ScY2AlN4 (I-4) was studied in r²SCAN, where its volume per atom equals 15 Å³/atom.

orthorhombic ordered ScZn0.25Cd0.75Sn (Imm2) was studied in HSEsol (remark: doubtful: it relaxed to a cell whose proportions differ from the given one's by over 8%), where its volume per atom equals 21 Å³/atom.

Within MACE-MPA-0 (machine-learned potential), orthorhombic Na2NiPd2Se4 (Fmmm) (remark: doubtful: it relaxed to a cell whose proportions differ from the given one's by over 8%) is found to have a volume per atom of 22 Å³/atom.

Within PET-OMat-S (machine-learned potential), monoclinic In2GaP2Sb (Cm) is found to have a volume per atom of 27 Å³/atom.

Within GGA-PBEsol, tetragonal Ti4NbC4 (I4/m) is found to have a volume per atom of 11 Å³/atom.

Within GGA-PBEsol, orthorhombic K2PbBi2 (Ibam) is found to have a volume per atom of 42 Å³/atom.

Within GFN1-xTB (tight binding), 3R-WS2 (R3m) (-0.8% uniaxial strain along [1-100]) (remark: doubtful: it relaxed to a cell whose proportions differ from the given one's by over 8%) is found to have a volume per atom of 17 Å³/atom. In the lab, unstrained WS2 (R3m) shows a volume of 17.74 Å³/atom (diffraction).

Within r²SCAN, orthorhombic Al2BP3 (Imm2) (biaxial ε∥ = +0.75%, (001) plane) is found to have a volume per atom of 17 Å³/atom.